Computed values

r2SCAN meta-GGA run on CaCu5-type NdPt5 finished: energy of formation = -0.78 eV/atom; vs measured: formation enthalpy -330 kJ/mol (powder, direct synthesis calorimetry)
r²SCAN+rVV10 run on Pd3AuBi6Sb2 in R-3, No. 148 finished: density = 10.99 g/cm³, energy above competing phases = 26 meV/atom, cohesive energy = 3.35 eV/atom, states at Fermi level = 0.39 per eV per atom
HSE06 hybrid DFT run on Mg3Zn2Te5 in I-4m2, No. 119 finished: calculated least direct gap = 2.73 eV
HSE06 hybrid DFT run on bismuth indate (BiInO3) in R3c, No. 161 finished: calculated least direct gap = 4.40 eV, calculated band gap with spin-orbit coupling = 3.73 eV
r2SCAN meta-GGA run on Ti3Co2 in P4/mmm (remark: the magnetic order is undecided) finished: net moment = 0.32 μB/atom
r2SCAN meta-GGA run on SrLuCuSe3 in Cmcm, No. 63 finished: energy of the cheapest swap of two unlike atoms = 1.84 eV
r2SCAN meta-GGA run on Sc4Se3S2 (31-2) in C2/m, No. 12 finished: adsorption energy of whole H2 in r2SCAN = -0.19 eV
r2SCAN meta-GGA run on In2Se2S in Cc finished: volume = 29.1 Å³/atom
r2SCAN meta-GGA run on FeNb4S8 in P6_3/mmc, No. 194 finished: net moment = 0.00 μB/atom
r2SCAN meta-GGA run on potassium pentavanadate (K3V5O14) in P31m, No. 157 finished: net moment = 0.00 μB/atom
RPBE run on NiCd2In in P63/mmc, (11-20) surface (remark: relaxed again to a volume 10% larger than its try's) finished: adsorption energy of CO by RPBE = -1.10 eV, adsorption energy of COOH by RPBE = -0.35 eV, adsorption energy of CO less that of COOH by RPBE = -0.75 eV
r2SCAN meta-GGA run on Mg2NbN3 in P2_1/c, No. 14 finished: energy of formation = -1.24 eV/atom
r2SCAN meta-GGA run on ZrSn2 in P6222, (22-43) surface finished: surface energy = 1.19 J/m2
HSE06 hybrid DFT run on thorium(IV) nitride (Th3N4) in R-3m, No. 166 finished: calculated least direct gap = 2.86 eV, calculated band gap with spin-orbit coupling = 2.28 eV; vs measured: band gap 1.7 eV
r2SCAN meta-GGA run on Hf27Zr26NbN54 in P-1, No. 2 finished: density = 10.46 g/cm³, energy above competing phases = 51 meV/atom, cohesive energy = 7.32 eV/atom, states at Fermi level = 0.30 per eV per atom
HSE06+D3 run on AgHg2AlTe4 in Pmn2_1, No. 31 finished: volume = 31.3 Å³/atom
the study of adsorption in HSE06+D4 (starting from r²SCAN's structures) run on Hf4ZrN6 (130) in Cmcm, No. 63 finished: adsorption energy of CO by HSE06+D4 = -1.712 eV
DD-r²SCANH with spin-orbit coupling run on Na3Ag3W2O6F6 in R-3, No. 148 finished: excess of the least direct gap over the band gap by DD-r2SCANH = 0.21 eV
r²SCAN+U run on Ni3Mo2O8(TeO3) in C2/m, No. 12 finished: density = 5.40 g/cm³, energy above competing phases = -4 meV/atom
DFT (PBEsol) run on Mo5C2 in C2/c, No. 15 finished: bulk modulus = 304 GPa
r²SCANh run on CdZn15Ti16O48 in R3 finished: calculated band gap = 4.21 eV
r2SCAN meta-GGA run on RbZr4S8 in R-3m, No. 166 finished: shear modulus = 15 GPa, Young's modulus = 38 GPa
r2SCAN meta-GGA run on epsilon-cobalt in P4_132, No. 213 finished: net moment = 1.81 μB/atom; vs measured: Co (P63/mmc): saturation moment per atom 1.71 μB (298 K)
DFT (PBEsol) run on Pr2Ni3Ga in R-3m finished: shear modulus = 25 GPa, Young's modulus = 71 GPa